{"compound": "Y3Si6N11", "space_group": "P4bm", "system": "+1.5% biaxial strain in the (001) plane", "method": "MACE-MPA-0+D3(BJ) (machine-learned potential)", "mean atomic volume [Å³ per atom]": 12.0}
{"compound": "antifluorite Rb2Se", "space_group": "Fm-3m", "method": "PET-OMAD-S (machine-learned potential)", "mean atomic volume [Å³ per atom]": 41.9, "observed": "volume = 42.97 Å³/atom (diffraction)"}
{"compound": "YMoFe11", "space_group": "Imm2, orthorhombic", "method": "GGA-PBE", "mean atomic volume [Å³ per atom]": 12.9}
{"compound": "Hf2ZrSe3Te3", "space_group": "Cm, monoclinic", "system": "uniaxial strain ε = +2% along [010]", "method": "PBE+D3(BJ)", "mean atomic volume [Å³ per atom]": 27.0}
{"compound": "YFe2Si2", "space_group": "I4/mmm, tetragonal", "method": "GGA-PBEsol", "mean atomic volume [Å³ per atom]": 14.6}
{"compound": "LiCaIn2", "space_group": "F-43m, cubic", "method": "RPBE", "mean atomic volume [Å³ per atom]": 26.1}
{"compound": "MoCr3O8", "space_group": "P2/m, monoclinic", "system": "uniaxial strain ε = -0.8% along [001]", "method": "PET-OMat-S (machine-learned potential)", "mean atomic volume [Å³ per atom]": 10.5}
{"compound": "A15 Mo3Ge", "space_group": "Pm-3n", "method": "GGA-PBE", "mean atomic volume [Å³ per atom]": 15.2}